C15H20N4 (No. 12) by r2SCAN+rVV10 → atomic volume 7 Å³ per atom
NiPdTe6 (No. 148) by r2SCAN+rVV10 → atomic volume 25 Å³ per atom
Zn2GaCr3Se8 (No. 166) by r2SCAN meta-GGA → atomic volume 21 Å³ per atom
LiV2O5 (No. 31) by r2SCAN+U → atomic volume 12 Å³ per atom; vs experiment: LiV2O5 (Cmcm): volume 12.53 Å³/atom (diffraction)
PbTiO3 (No. 9) by r2SCAN meta-GGA → atomic volume 15 Å³ per atom; vs experiment: PbTiO3 (P4mm): volume 12.62 Å³/atom (298 K, diffraction)
Ti5In2Si2 (No. 64) by r2SCAN meta-GGA → atomic volume 17 Å³ per atom
Gd3TaO7 (No. 63) by r2SCAN meta-GGA → atomic volume 14 Å³ per atom
PuZrB4 (P6/mmm) by r2SCAN meta-GGA → atomic volume 11 Å³ per atom